NaRu2O4 (space group Pnma) was studied in DFT (r2SCAN), where its magnetization M equals 0.00 μ_B/atom.

Within DFT (r2SCAN), NiRh₂ (space group Pnma) is found to have a shear elastic modulus of 119 GPa and a modulus of elasticity of 305 GPa.

B11 TiAu (space group P4/nmm) was studied in DFT (r2SCAN), where its shear elastic modulus equals 69 GPa and its modulus of elasticity equals 180 GPa.

Sr₆Nb₂O₁₁ (space group P1) was studied in G₀W₀@r2SCAN, with spin-orbit coupling where it matters, at 300 K, where its G0W0 electron density-of-states effective mass equals 1.02 mₑ.

Pr₂Rh₂Cu (space group Cmce) was studied in DFT (PBEsol), where its ΔHf equals -0.49 eV/atom.

Na₂Ga₅Ge₃ (space group P4̄m2) was studied in DFT (r2SCAN), where its magnetization M equals 0.00 μ_B/atom.

Within hybrid DFT (HSE06), hexagonal diyttrium dioxide sulfide (space group P3̄m1) is found to have a calculated minimum direct band gap of 4.39 eV.

CaLa₂C (space group P3̄m1) was studied in DFT (PBEsol), where its ΔHf equals -0.06 eV/atom.

LaCO (space group C2/m) was studied in Meep, on r2SCAN with the gap of HSE06, where its WGP extinction ratio at λ = 193 nm equals 42.2 dB and its transmittance of the wire-grid polarizer at 193 nm equals 14 %.

InZrS₂ (space group P3̄m1) was studied in DFT (r2SCAN), where its ΔHf equals -1.31 eV/atom.

Cs₂Pd₃Bi₂ (space group C2/m) was studied in r2SCAN+rVV10, where its transport spin polarization (negative if minority spins dominate) equals 0.00 %, its square root of the Fermi-surface average of v_F² equals 5.05 10⁵ m/s, its minimum plasma frequency over all directions equals 0.88 eV, its ρ × λ equals 31.2 10⁻¹⁶ Ω m², its minimum ρλ over the transport axes equals 16.2 10⁻¹⁶ Ω m² and its worst-axis ρλ product equals 200.5 10⁻¹⁶ Ω m².

Within r2SCAN+rVV10, ScInSe₂ (space group R3̄m) is found to have a volume per atom of 25.0 Å³/atom.

Mg₆MnS₈ (space group Fm3̄m) was studied in DFT (r2SCAN), where its ΔHf equals -1.48 eV/atom.

Within r2SCAN+rVV10, Sc₇In₃ (space group Cmmm) (wavelength: 633, thickness: 10) is found to have a CIELAB a* − b* of -6.1.

Measurements on KGaH4 (Pnma) find a volume of 15.26 Å³/atom (diffraction). Within DFT (r2SCAN), potassium tetrahydrogallate (space group Pnma) is found to have a volume per atom of 14.8 Å³/atom.

Sr₆HfO₈ (space group Fm3̄m) was studied in hybrid DFT (HSE06), where its a-axis lattice thermal conductivity at 300 K (BTE, HSE06) equals 4.51 W m-1 K-1, its b-axis lattice thermal conductivity at 300 K (HSE06, phonon BTE) equals 4.51 W m-1 K-1, its lattice part of the thermal conductivity parallel to c at 300 K (Boltzmann transport theory, HSE06 hybrid DFT) equals 4.51 W m-1 K-1, its cutoff MFP giving half of the total lattice thermal conductivity at 300 K by the BTE with the HSE06 hybrid functional equals 35.6 nm, its average lattice thermal conductivity without isotope scattering at 300 K from the Boltzmann transport equation using HSE06 equals 4.53 W m-1 K-1 and its fraction of the scattering of heat-carrying phonons arising from four-phonon (4ph) processes in an HSE06 Boltzmann transport calculation at 300 K equals 5.8 %.